DFT results

InBa2SbSe5 (Cmc2_1) / optB86b-vdW / formation energy: -1.23 eV per atom
Os2RbO6 β-pyrochlore / HSE06, corrected for spin-orbit coupling / calculated band gap: 0.00 eV; vs measured: band gap = 0 eV (a metal, no gap)
Cu2Cs3I5 (Pnma) / PBE0 / calculated smallest direct gap: 4.42 eV; vs measured: band gap = 3.8 eV (single crystal)
delafossite CuGaO2 (R-3m) / r2SCAN+D3 (remark: the highest of several in any direction) / long-wavelength LO phonon frequency ω_LO: 765 1/cm
orthorhombic I (Cmce) / B3LYP (remark: it relaxed far from the starting structure) / unit-cell parameter a: 15.150 Å / b: 4.995 Å / length of lattice vector c: 10.105 Å; vs measured: a = 7.159, b = 4.691, c = 9.801 Å (100 K, diffraction, on the paper's own axes)
CdSmCsSe3 (Cmcm), structure from r2SCAN with the rVV10 vdW correction / CAM-B3LYP (remark: 4f levels left out) / calculated smallest direct gap: 5.62 eV; vs measured: band gap = 2.47 eV (single crystal, (010) face)
tetragonal Nb5Ge3 / RPBE / net magnetic moment μ: 0.00 μB per atom
α-titanium aluminum carbide 312 / optB86b-vdW / longitudinal sound speed: 8.89 km s⁻¹ / speed of sound (shear): 5.53 km s⁻¹ / Debye temperature T_D: 779 K; vs measured: longitudinal speed of sound = 8880 m/s (312 MAX phase), transverse speed of sound = 5440 m/s (312 MAX phase), Debye temperature = 760 K (from elastic constants, elastic measurements)
beta-ruthenium tetraphosphide (P-1) / revPBE / calculated smallest direct gap: 1.26 eV; vs measured: band gap = 0.64 eV (h, triclinic, powder, 400 to 550 K, thermal gap, twice the resistivity activation energy, resistivity vs temperature)
Ca2CuO3 (Immm) / PBEsol, at 300 K with vibrations, on the crystal relaxed again in that / average volume per atom: 12.4 Å³/atom; vs measured: volume = 12.56 Å³/atom (diffraction)
B1 cerium nitride / GGA-PBE / average volume per atom: 16.1 Å³/atom; vs measured: volume = 15.73 Å³/atom (diffraction)
diaspore (aluminum oxyhydroxide) / r2SCAN0 / bulk elastic modulus: 162 GPa; vs measured: bulk modulus = 145.3 GPa (ultrasonics by Haussühl)
spinel zinc ferrite / r²SCAN (remark: the highest of several; with HSE06's ε∞) / long-wavelength LO phonon frequency ω_LO: 656 1/cm
cadmium silicon phosphide (I-42d) / r2SCAN+rVV10 / unit-cell parameter a: 5.679 Å / length of lattice vector c: 10.443 Å; vs measured: a = 5.678, c = 10.423 Å (tetragonal)
KZn4B3O9 (P2/c), at the r2SCAN geometry / HSE06 with spin-orbit coupling / calculated band gap: 4.75 eV
rock-salt RbI (Fm-3m) / LAK / average volume per atom: 49.6 Å³/atom; vs measured: volume = 49.47 Å³/atom (diffraction)